First-principles data

[GGA-PBEsol] La4Pd3PtGe4N4 (I-42m): ρ = 8.581 g/cm³, average nearest-neighbour interatomic distance = 2.145 Å, length of lattice vector a = 5.571 Å, unit-cell parameter c = 17.66 Å, mean interatomic distance between palladium and its 8 nearest neighbouring atoms = 2.625 Å, mean interatomic distance between platinum and its 8 nearest neighbouring atoms = 2.630 Å
[HSE] tetragonal HfTi₄N₄ (hafnium titanium nitride) (I4/m, #87), point defect Va_Ti (q = 0), 36-atom supercell, elemental reference states (remark: doubtful: it includes the strain energy of another functional's geometry): E_f = 3.24 eV
[GGA-PBEsol] AgInSe2 (C2/m): V/N = 21.7 A^3/atom [experimental value: AgInSe2 (I-42d): volume 27.27 Å³/atom (diffraction)]
[r²SCAN] Nb3B2 (P4/mbm), (101) surface, 8.7 Å film: computed Eg = 0.00 eV [experimental value: bulk Nb3B2 (P4/mbm): band gap 0 eV (metallic, no gap)]